First-principles data

r2SCAN+U predicts that NiLi₂O₃ [C2/m, monoclinic] (ISPIN = 1) has a density of 4.24 g/cm^3.
DFT-HSE06 gives KSiBO₄ [P31c, trigonal] a theoretical energy gap of 7.31 eV.
DFT-HSE06 predicts that famatinite Cu₃SbS₄ has a cell volume per atom of 19.7 Å³/atom. Measurements on it find a volume of 19.55 Å³/atom (diffraction).
HSEsol predicts that HgAgRbTe₂ [P2/m, monoclinic] has a cell volume per atom of 32.4 Å³/atom.
DFT-PBE predicts that V₄CrN₅ [P6̄m2, hexagonal] has a shear elastic modulus of 262.1 GPa and a Young's modulus E of 625 GPa.
DFT-r2SCAN predicts that MnGaSiN3 [Cc] has a heat of formation of -0.87 eV atom⁻¹.
DFT-r2SCAN predicts that AgMgF5 [C2/c] has a first-stage gravimetric F₂ release capacity of 2.9 %.
DFT-r2SCAN gives AlCoLi₂O₄ [P3̄m1, trigonal] a cell volume per atom of 8.2 Å³/atom.